Simulation summary

SnZrPb$_2$O$_6$ [P4mm, #99]
functional: GGA-PBE
volume: 14.6 Å³ per atom

ZnMg$_5$Hg$_2$S$_4$Se$_4$ [P1, #1]
functional: GGA-PBE
volume: 25.4 Å³ per atom

HgK$_2$O$_2$ [I4/mmm, #139]
functional: GGA-PBEsol
volume: 21.1 Å³ per atom
observed: volume 21.42 Å³/atom (diffraction)

delta-AuSn [P63/mmc]
functional: SevenNet-l3i5 (machine-learned potential)
volume: 23.9 Å³ per atom
observed: volume 22.35 Å³/atom (diffraction)

ZrNbO$_4$ [P$\bar{4}$m2, #115]
functional: GGA-PBEsol
volume: 10.7 Å³ per atom

RuWTa$_2$ [P4/mmm, #123]
functional: MACE-MPA-0 (machine-learned potential)
volume: 16.5 Å³ per atom

Ge$_3$Si$_3$P$_4$As$_2$ [Cm, #8]
functional: PBE+D3(BJ)
volume: 20.4 Å³ per atom

NbSe$_2$Br$_2$ [P$\bar{1}$, #2]
functional: PBE+D3(BJ)
volume: 25.3 Å³ per atom
observed: volume 26.08 Å³/atom (293 K, diffraction)

SnSi$_2$CGe$_2$ [Imm2, #44]
functional: PET-OMat-S (machine-learned potential)
volume: 19.7 Å³ per atom

TiSi$_3$O$_8$ [P$\bar{4}$, #81]
functional: GGA-PBEsol
volume: 17.4 Å³ per atom

RuO2 [P42/mnm]
functional: r²SCAN
volume: 10.4 Å³ per atom
observed: volume 10.45 Å³/atom (diffraction)

CuPt-ordered GaInAs$_2$ [R3m, #160]
functional: GGA-PBE
volume: 26.7 Å³ per atom